Simulation summary

| crystal | space group | case | theory | remark | result | measured |
|---|---|---|---|---|---|---|
| cubic RuCu | #221 | - | LDA | doubtful | B_0 270 GPa | - |
| HfTiO4 | I-4m2 | +0.8% biaxial strain in the (001) plane | LDA | without LO-TO splitting | ω_max(Γ) 684 cm^-1 | - |
| tetragonal NbOCl3 (niobium(V) oxychloride) | #136 | P = 1.5 GPa | rev-vdW-DF2 | - | directional harmonic mean hole mass ⟨1/m_h*⟩⁻¹ 1.417 mₑ | - |
| hexagonal Sn (tin) | #194 | - | LDA | without LO-TO splitting | ω_max(Γ) 197 cm^-1 | Sn (beta-Sn, body-centred tetragonal, I41/amd): highest zone-centre phonon = 125.1 cm⁻¹ (300 K, Raman scattering) |